Computed values

## Mn3Si [P63/mmc]
HISS results
remark: not the ground state
net magnetization: 2.5 μ_B/atom

## USb₂ [Pnma]
HSE06 results
net magnetization: 0.7 μ_B/atom

## Ti₈CoPd₃ [P4/mmm]
SCAN+rVV10 results
net magnetization: 0.1 μ_B/atom

## MgV₂P₂O₁₀ [C2/m], ε = +2% along [010], all other strain components zero
HSE06 results
net magnetization: 0.1 μ_B/atom

## MgCrMoO₆ [Cm]
r2SCAN-L results
net magnetization: 0.2 μ_B/atom

## VAu3 [P63/mmc]
PBEsol results
remark: not the ground state
net magnetization: 0.6 μ_B/atom

## Sr₃MgFe₂O₉ [P3̄m1], (0001) plane strained biaxially by -3%
SOGGA11 results
net magnetization: 0.0 μ_B/atom

## Sc3Co2Al4 [P-6], spins ferromagnetic
optB86b-vdW results
net magnetization: 0.1 μ_B/atom

## MoCo [Pm3̄m]
r²SCAN results
remark: not the ground state
net magnetization: 1.2 μ_B/atom

## Li₂MnCl₄ [I4̄]
sX-LDA results
net magnetization: 0.7 μ_B/atom

## MnCu₄Hg₅ [P4/mmm], (001) plane strained biaxially by +2.4%
MS2 results
net magnetization: 0.4 μ_B/atom

## Ce₂AgAuSi₂ [P3m1], uniaxial strain ∥ [11̄00]: -4.5%
PBEsol+SOC results
net magnetization: 0.3 μ_B/atom

## Mn2FeSi [P4/mmm]
LDA results
net magnetization: 1.3 μ_B/atom

## Mn₂AlGaN [P4/mmm]
LDA results
net magnetization: 0.7 μ_B/atom

## CoPt₃ [Pmmn]
OFR2 results
net magnetization: 0.8 μ_B/atom
lab value: Co0.25Pt0.75 (Pm-3m): saturation moment per atom = 0.61 μB

## SnReSSe₃ [Pm]
PBEsol results
net magnetization: 0.1 μ_B/atom

## Fe₂In₃ [P3̄m1], (0001) plane strained biaxially by +1%
r²SCAN results
net magnetization: 1.0 μ_B/atom

## Ba₂HfFeO₆ [Fm3̄m]
WC results
net magnetization: 0.2 μ_B/atom

## SnVS₃Se [Pm]
BEEF-vdW results
net magnetization: 0.2 μ_B/atom

## URh2Si2 [I4/mmm]
HSE06 results
net magnetization: 0.0 μ_B/atom

## LiNiNO4 [Pnma]
r²SCAN results
net magnetization: 0.3 μ_B/atom

## FePb₄ [P4/mcc]
MS1 results
net magnetization: 0.5 μ_B/atom

## PdNi₂CoIn₂ [Cmmm], constrained to the PdNi₂AgIn₂ lattice
vdW-DF-C09 results
net magnetization: 0.4 μ_B/atom

## CoAl₂SO₈ [Cmmm]
LDA results
net magnetization: 0.1 μ_B/atom